DFT results

1. BaZn2(AsO4)2 (R-3): r2SCAN, harmonic lowest optical phonon frequency ω_opt(Γ) in r2SCAN (< 0 if imaginary) 76 cm^-1, max. phonon frequency at q = 0 (r2SCAN, without NAC) 904 cm^-1, min. cell-doubling phonon freq. (r2SCAN, imaginary as negative) 51 cm^-1, largest-magnitude imaginary frequency in the r2SCAN phonon spectrum (shown as negative, 0 if none) 0 cm^-1, highest r2SCAN phonon frequency 908 cm^-1, average phonon frequency (r2SCAN) 359 cm^-1
2. TiO2 (Pbcn, orthorhombic): r2SCAN, harmonic lowest optical phonon frequency ω_opt(Γ) in r2SCAN (< 0 if imaginary) 41 cm^-1, max. phonon frequency at q = 0 (r2SCAN, without NAC) 822 cm^-1, min. cell-doubling phonon freq. (r2SCAN, imaginary as negative) 42 cm^-1, largest-magnitude imaginary frequency in the r2SCAN phonon spectrum (shown as negative, 0 if none) 0 cm^-1, highest r2SCAN phonon frequency 829 cm^-1, average phonon frequency (r2SCAN) 384 cm^-1 [expt.: TiO2 (rutile, P42/mnm): highest zone-centre phonon 826 cm⁻¹ (Raman)]
3. RuIr3 (P63/mmc, hexagonal): r2SCAN, harmonic lowest optical phonon frequency ω_opt(Γ) in r2SCAN (< 0 if imaginary) 97 cm^-1, max. phonon frequency at q = 0 (r2SCAN, without NAC) 225 cm^-1, min. cell-doubling phonon freq. (r2SCAN, imaginary as negative) 77 cm^-1, largest-magnitude imaginary frequency in the r2SCAN phonon spectrum (shown as negative, 0 if none) 0 cm^-1, highest r2SCAN phonon frequency 235 cm^-1, average phonon frequency (r2SCAN) 156 cm^-1
4. Na2GeO3 (Cmc21, orthorhombic): r2SCAN, harmonic lowest optical phonon frequency ω_opt(Γ) in r2SCAN (< 0 if imaginary) 136 cm^-1, max. phonon frequency at q = 0 (r2SCAN, without NAC) 803 cm^-1, min. cell-doubling phonon freq. (r2SCAN, imaginary as negative) 52 cm^-1, largest-magnitude imaginary frequency in the r2SCAN phonon spectrum (shown as negative, 0 if none) 0 cm^-1, highest r2SCAN phonon frequency 868 cm^-1, average phonon frequency (r2SCAN) 338 cm^-1
5. RuTa2O6 (P42/mnm, tetragonal): r2SCAN, harmonic lowest optical phonon frequency ω_opt(Γ) in r2SCAN (< 0 if imaginary) 27 cm^-1, max. phonon frequency at q = 0 (r2SCAN, without NAC) 852 cm^-1, min. cell-doubling phonon freq. (r2SCAN, imaginary as negative) -88 cm^-1, largest-magnitude imaginary frequency in the r2SCAN phonon spectrum (shown as negative, 0 if none) -88 cm^-1, highest r2SCAN phonon frequency 856 cm^-1
6. Lu2TiO5 (Cmcm, orthorhombic): r2SCAN, harmonic lowest optical phonon frequency ω_opt(Γ) in r2SCAN (< 0 if imaginary) -104 cm^-1, max. phonon frequency at q = 0 (r2SCAN, without NAC) 758 cm^-1, min. cell-doubling phonon freq. (r2SCAN, imaginary as negative) -106 cm^-1, largest-magnitude imaginary frequency in the r2SCAN phonon spectrum (shown as negative, 0 if none) -106 cm^-1, highest r2SCAN phonon frequency 813 cm^-1
7. ThMn7Pt24 (Pm-3m, cubic): r2SCAN, harmonic lowest optical phonon frequency ω_opt(Γ) in r2SCAN (< 0 if imaginary) 69 cm^-1, max. phonon frequency at q = 0 (r2SCAN, without NAC) 215 cm^-1, min. cell-doubling phonon freq. (r2SCAN, imaginary as negative) 42 cm^-1, largest-magnitude imaginary frequency in the r2SCAN phonon spectrum (shown as negative, 0 if none) 0 cm^-1, highest r2SCAN phonon frequency 216 cm^-1, average phonon frequency (r2SCAN) 131 cm^-1
8. GeSi2N4 (Fd-3m, cubic): r2SCAN, harmonic lowest optical phonon frequency ω_opt(Γ) in r2SCAN (< 0 if imaginary) 269 cm^-1, max. phonon frequency at q = 0 (r2SCAN, without NAC) 956 cm^-1, min. cell-doubling phonon freq. (r2SCAN, imaginary as negative) 190 cm^-1, largest-magnitude imaginary frequency in the r2SCAN phonon spectrum (shown as negative, 0 if none) 0 cm^-1, highest r2SCAN phonon frequency 988 cm^-1, average phonon frequency (r2SCAN) 567 cm^-1
9. TaHS2 (R3m, rhombohedral): r2SCAN+rVV10, harmonic lowest optical phonon frequency ω_opt(Γ) in r2SCAN (< 0 if imaginary) 262 cm^-1, max. phonon frequency at q = 0 (r2SCAN, without NAC) 1468 cm^-1, min. cell-doubling phonon freq. (r2SCAN, imaginary as negative) 23 cm^-1, largest-magnitude imaginary frequency in the r2SCAN phonon spectrum (shown as negative, 0 if none) 0 cm^-1, highest r2SCAN phonon frequency 1524 cm^-1, average phonon frequency (r2SCAN) 509 cm^-1
10. Sr2NiO4 (I4/mmm, tetragonal): r2SCAN, harmonic lowest optical phonon frequency ω_opt(Γ) in r2SCAN (< 0 if imaginary) 130 cm^-1, max. phonon frequency at q = 0 (r2SCAN, without NAC) 501 cm^-1, min. cell-doubling phonon freq. (r2SCAN, imaginary as negative) -86 cm^-1, largest-magnitude imaginary frequency in the r2SCAN phonon spectrum (shown as negative, 0 if none) -86 cm^-1, highest r2SCAN phonon frequency 578 cm^-1
11. Tl3Nb2Se4 (R3m, rhombohedral): r2SCAN+rVV10, harmonic lowest optical phonon frequency ω_opt(Γ) in r2SCAN (< 0 if imaginary) 7 cm^-1, max. phonon frequency at q = 0 (r2SCAN, without NAC) 316 cm^-1, min. cell-doubling phonon freq. (r2SCAN, imaginary as negative) 1 cm^-1, highest r2SCAN phonon frequency 317 cm^-1
12. C40 NbGe2: r2SCAN, harmonic lowest optical phonon frequency ω_opt(Γ) in r2SCAN (< 0 if imaginary) 104 cm^-1, max. phonon frequency at q = 0 (r2SCAN, without NAC) 260 cm^-1, min. cell-doubling phonon freq. (r2SCAN, imaginary as negative) 71 cm^-1, largest-magnitude imaginary frequency in the r2SCAN phonon spectrum (shown as negative, 0 if none) 0 cm^-1, highest r2SCAN phonon frequency 273 cm^-1, average phonon frequency (r2SCAN) 178 cm^-1
13. Hf2Sn (P63/mmc, hexagonal): r2SCAN, harmonic lowest optical phonon frequency ω_opt(Γ) in r2SCAN (< 0 if imaginary) 59 cm^-1, max. phonon frequency at q = 0 (r2SCAN, without NAC) 182 cm^-1, min. cell-doubling phonon freq. (r2SCAN, imaginary as negative) 52 cm^-1, largest-magnitude imaginary frequency in the r2SCAN phonon spectrum (shown as negative, 0 if none) 0 cm^-1, highest r2SCAN phonon frequency 185 cm^-1, average phonon frequency (r2SCAN) 121 cm^-1
14. CuHgBeAlTe4 (I-4, tetragonal): r2SCAN, harmonic lowest optical phonon frequency ω_opt(Γ) in r2SCAN (< 0 if imaginary) 48 cm^-1, max. phonon frequency at q = 0 (r2SCAN, without NAC) 426 cm^-1, min. cell-doubling phonon freq. (r2SCAN, imaginary as negative) 31 cm^-1, largest-magnitude imaginary frequency in the r2SCAN phonon spectrum (shown as negative, 0 if none) 0 cm^-1, highest r2SCAN phonon frequency 437 cm^-1, average phonon frequency (r2SCAN) 162 cm^-1
15. LuCuSe2 (P3m1, trigonal): r2SCAN, harmonic lowest optical phonon frequency ω_opt(Γ) in r2SCAN (< 0 if imaginary) 74 cm^-1, max. phonon frequency at q = 0 (r2SCAN, without NAC) 215 cm^-1, min. cell-doubling phonon freq. (r2SCAN, imaginary as negative) 30 cm^-1, largest-magnitude imaginary frequency in the r2SCAN phonon spectrum (shown as negative, 0 if none) 0 cm^-1, highest r2SCAN phonon frequency 230 cm^-1, average phonon frequency (r2SCAN) 130 cm^-1
16. Y7CdGa16 (P6/mmm, hexagonal), element: Cd: r2SCAN, harmonic lowest optical phonon frequency ω_opt(Γ) in r2SCAN (< 0 if imaginary) -25 cm^-1, max. phonon frequency at q = 0 (r2SCAN, without NAC) 276 cm^-1, min. cell-doubling phonon freq. (r2SCAN, imaginary as negative) -33 cm^-1, largest-magnitude imaginary frequency in the r2SCAN phonon spectrum (shown as negative, 0 if none) -33 cm^-1, highest r2SCAN phonon frequency 280 cm^-1
17. NaTi2(AsO4)3 (R-3c): r2SCAN, harmonic lowest optical phonon frequency ω_opt(Γ) in r2SCAN (< 0 if imaginary) -22 cm^-1, max. phonon frequency at q = 0 (r2SCAN, without NAC) 1016 cm^-1, min. cell-doubling phonon freq. (r2SCAN, imaginary as negative) 34 cm^-1, largest-magnitude imaginary frequency in the r2SCAN phonon spectrum (shown as negative, 0 if none) -22 cm^-1, highest r2SCAN phonon frequency 1041 cm^-1
18. NiFeZr8Ru7Te8 (F-43m, cubic): r2SCAN+rVV10, harmonic lowest optical phonon frequency ω_opt(Γ) in r2SCAN (< 0 if imaginary) -102 cm^-1, max. phonon frequency at q = 0 (r2SCAN, without NAC) 236 cm^-1, min. cell-doubling phonon freq. (r2SCAN, imaginary as negative) -102 cm^-1, largest-magnitude imaginary frequency in the r2SCAN phonon spectrum (shown as negative, 0 if none) -102 cm^-1, highest r2SCAN phonon frequency 270 cm^-1
19. Ba2Ag2Te3 (R-3m, rhombohedral): r2SCAN, harmonic lowest optical phonon frequency ω_opt(Γ) in r2SCAN (< 0 if imaginary) 20 cm^-1, max. phonon frequency at q = 0 (r2SCAN, without NAC) 134 cm^-1, min. cell-doubling phonon freq. (r2SCAN, imaginary as negative) -12 cm^-1, largest-magnitude imaginary frequency in the r2SCAN phonon spectrum (shown as negative, 0 if none) -12 cm^-1, highest r2SCAN phonon frequency 143 cm^-1